Computed values

When Ba2Sb2Te5 (space group Pbam) is calculated with r²SCAN, the cell volume per atom is 38 A^3/atom.
We ran r²SCAN on Sc2B (space group Pmmm) and found that its cell volume per atom is 17 A^3/atom.
We ran r2SCAN+rVV10 on Cu3GaO6 (space group R3) and found that its cell volume per atom is 9 A^3/atom.
When LaBiSnS5 (space group Pnma) is calculated with r2SCAN+rVV10, the cell volume per atom is 23 A^3/atom.
We ran PBEsol on TiMnGe (space group P-62m) and found that its cell volume per atom is 13 A^3/atom.
When CoMnO2 (space group Pna2_1) is calculated with r2SCAN+U, the cell volume per atom is 13 A^3/atom.
We ran r2SCAN+U on MoSbO4 (space group Cc) and found that its cell volume per atom is 13 A^3/atom.
When NbMnSi (space group P-62m) is calculated with r²SCAN, the cell volume per atom is 14 A^3/atom. Measurements on it find a volume of 14.07 Å³/atom (diffraction).
When CaIr3 (space group P6_3/mmc) is calculated with r²SCAN, the cell volume per atom is 18 A^3/atom.
When SrB2O3(OH)2 (space group P2_1) is calculated with optB86b-vdW, the cell volume per atom is 9 A^3/atom.
When Ni3InP5 (space group Pmn2_1) is calculated with r2SCAN+rVV10, the cell volume per atom is 15 A^3/atom.
When AlZr3N5 (space group C2/m) is calculated with r²SCAN, the cell volume per atom is 13 A^3/atom.
When In2NbO3 (space group P1) is calculated with r²SCAN, the cell volume per atom is 16 A^3/atom.
When Sn3Si3Bi (space group P1) is calculated with r²SCAN, the cell volume per atom is 30 A^3/atom.
When Zr8Cr7Si15 (space group C2) is calculated with r²SCAN, the cell volume per atom is 15 A^3/atom.
When fergusonite LaNbO4 is calculated with r2SCANh, the cell volume per atom is 14 A^3/atom. As measured, LaNbO4 (C2/c) has a volume of 13.85 Å³/atom (diffraction).